Simulation summary

Q: What does HSE give for trigonal C₂Na₂Pd (P3̄m1, #164)?
A: The calculated band gap is 1.46 eV.
As measured, C2Na2Pd (P-3m1) has a smallest direct gap of 2.09 eV (powder, diffuse reflectance).

Task: estimate the r²SCAN result for orthorhombic CuO₂Pt (Pmna, #53).
Answer: calculated band gap 0.75 eV

Task: estimate the HSE result for CsNaH2 (P63/mmc).
Answer: calculated band gap 3.49 eV

Q: What does r²SCAN give for orthorhombic O₇PuV₂ (Cmc2₁, #36)?
A: The calculated band gap is 1.29 eV.

Q: What does DD-r2SCANH give for LiBC2O4F2 (Cmcm)?
A: The calculated band gap is 8.90 eV.

Q: What does r²SCAN give for tetragonal AlCo₈ (I4/mmm, #139)?
A: The calculated band gap is 0.00 eV.

Task: estimate the HSE result for hexagonal Cl₆Cs₂CuIn (P6₃mc, #186).
Answer: calculated band gap 2.44 eV

Q: What does HSE give for Sr2Ge (Fm-3m)?
A: The calculated band gap is 0.74 eV.

Task: estimate the r2SCAN+U result for orthorhombic InLiMn₂O₄ (Cmmm, #65).
Answer: calculated band gap 1.73 eV

Q: What does r²SCAN give for Ba2Zn2GaGe (P-6m2)?
A: The calculated band gap is 0.00 eV.

Q: What does GGA-PBE give for orthorhombic Al₂CoLu₂ (Immm, #71)?
A: The calculated band gap is 0.00 eV.

Q: What does HSE give for orthorhombic CaCdO₂ (Pmmn, #59)?
A: The calculated band gap is 3.02 eV.
When Cd0.5Ca0.5O (alloy, Fm-3m) is measured, the optical gap is 2.83 eV.

Q: What does r²SCAN give for antifluorite SiSr₂?
A: The calculated band gap is 0.53 eV.

Task: estimate the HSE result for Sr3SnSe4 (P4/mmm).
Answer: calculated band gap 1.00 eV

Q: What does HSE give for tetragonal CsFHfO₂ (P4/mmm, #123)?
A: The calculated band gap is 4.27 eV.

Task: estimate the GGA-PBE result for defect chalcopyrite Ga₂Se₄Zn (I4̄, #82).
Answer: calculated band gap 1.39 eV
As measured, it has a band gap of 2.2 eV (defect chalcopyrite, 298 K, approximate).

Task: estimate the HSE result for rhombohedral Au₃Cs₃Sb₂ (R3̄m, #166).
Answer: calculated band gap 1.70 eV

Task: estimate the r²SCAN result for brownmillerite In₂O₅Sr₂.
Answer: calculated band gap 1.46 eV

Task: estimate the HSE result for CaHgF4 (I41/amd).
Answer: calculated band gap 4.48 eV

Q: What does DD-r2SCANH with spin-orbit coupling give for orthorhombic Y(OH)F₂·H₂O (Pnma, #62)?
A: The calculated band gap is 10.51 eV.

Task: estimate the HSE result for tetragonal K₂O₇SrTa₂ (I4/mmm, #139).
Answer: calculated band gap 3.61 eV
Measurements on it find an optical gap of 3.8 eV (roughly, at an unstated temperature, by diffuse reflectance, on a powder).

Task: estimate the HSE result for Rb3TeBr (R3c).
Answer: calculated band gap 2.41 eV

Q: What does HSE give for monoclinic F₆FeKRb₂ (C2/m, #12)?
A: The calculated band gap is 5.35 eV.

Task: estimate the HSE result for tetragonal Ba₄Fe₂I₅S₄ (I4/m, #87).
Answer: calculated band gap 2.43 eV

Task: estimate the HSE result for hexagonal BiKSn (P6₃mc, #186).
Answer: calculated band gap 0.10 eV

Task: estimate the r²SCAN result for cubic MgPbPd₂ (Fm3̄m, #225).
Answer: calculated band gap 0.00 eV

Task: estimate the HSE result for rhombohedral NaO₂Tm (R3̄m, #166) (remark: 4f levels left out).
Answer: calculated band gap 6.09 eV

Q: What does r2SCAN+rVV10 give for orthorhombic I₃La (Cmcm, #63)?
A: The calculated band gap is 2.16 eV.
Experimentally, I3La (Cmcm) has a band gap of 3.3 eV.

Task: estimate the r²SCAN result for tetragonal Li₇N₄V (I4̄2m, #121).
Answer: calculated band gap 3.09 eV

Q: What does HSE give for rhombohedral AsBO₃ (R3, #146)?
A: The calculated band gap is 5.43 eV.

Q: What does GGA-PBE give for hexagonal PbPdSm (P6̄2m, #189) (remark: 4f levels left out)?
A: The calculated band gap is 0.00 eV.

Task: estimate the HSE result for trigonal F₆MnPd₂ (P3̄1m, #162).
Answer: calculated band gap 2.80 eV